Calculated properties

β-NbH by PET-MAD-S 1.6 (machine-learned potential) -> average volume per atom 10 A^3/atom
beta-ZrMo2O8, +2% uniaxial strain along [100] by PET-MAD-S 1.6 (machine-learned potential) -> average volume per atom 13 A^3/atom [measured: unstrained ZrMo2O8 (C2/c): volume 13.00 Å³/atom (diffraction)]
hexagonal TiNb2N3 in #186 by PET-OMAD-S (machine-learned potential) -> average volume per atom 13 A^3/atom
normal spinel MgAl2O4, -4.5% uniaxial strain along [111] by DFT (PBEsol) -> average volume per atom 9 A^3/atom [measured: unstrained MgAl2O4 (Fd-3m): volume 9.42 Å³/atom (diffraction)]
orthorhombic Cd3SeTe2 in #44 by Stillinger-Weber (force field) -> average volume per atom 32 A^3/atom
Mg2Cd2STe3 in Pmm2 by r²SCAN-L -> average volume per atom 31 A^3/atom
tetragonal La2PtNiN in #123 by hybrid DFT (HSE06) -> average volume per atom 20 A^3/atom
rhombohedral CdYAsSe in #160 by PET-OMat-S (machine-learned potential) -> average volume per atom 32 A^3/atom
Si3CGe2 in I-4m2, -2.4% uniaxial strain along [110] by hybrid DFT (HSE06) -> average volume per atom 17 A^3/atom
monoclinic LaAg3Ga in #8 by hybrid DFT (HSE06) -> average volume per atom 22 A^3/atom
orthorhombic Sr4Au4As3P in #44 by DFT (PBEsol) -> average volume per atom 25 A^3/atom
LiNbO3-type ZnSnO3 in #161 by PET-OMAD-S (machine-learned potential) -> average volume per atom 11 A^3/atom
K2Li2ZrSe4 in C2/m by HSE12 -> average volume per atom 24 A^3/atom
fcc Ir in Fm-3m, -2.25% uniaxial strain along [111] by DFT-LDA -> average volume per atom 14 A^3/atom [measured: unstrained Ir (Fm-3m): volume 14.15 Å³/atom (diffraction)]
orthorhombic CaMgRh2N2 in #69 by HISS -> average volume per atom 14 A^3/atom
cubic KSrMg4 in #216 by DFT (PBEsol) -> average volume per atom 32 A^3/atom
monoclinic AlGa2AsO7 in #8 by DFT (PBEsol) -> average volume per atom 11 A^3/atom
orthorhombic CuGeO3 in #51, -0.5% biaxial strain in the (001) plane by MACE-MPA-0+D3(BJ) (machine-learned potential) (remark: not the ground state) -> average volume per atom 12 A^3/atom [measured: unstrained CuGeO3 (Pmma): volume 11.95 Å³/atom (diffraction)]
tetragonal Sr2NbO4 in #139 by r²SCAN+rVV10 -> average volume per atom 14 A^3/atom
trigonal Ge2SnS2Se4 in #156 by rVV10 -> average volume per atom 24 A^3/atom
cubic Ba2GdTaO6 in #225 by SevenNet-0 (machine-learned potential) -> average volume per atom 16 A^3/atom
hexagonal MgIrP in #187 by DFT (PBEsol) -> average volume per atom 16 A^3/atom
tetragonal Au3In in #123 by BEEF-vdW -> average volume per atom 20 A^3/atom [measured: Au3In (Pmmn): volume 17.98 Å³/atom (diffraction)]
tetragonal GeNb2GaSb2 in #115 by hybrid DFT (HSE06) -> average volume per atom 19 A^3/atom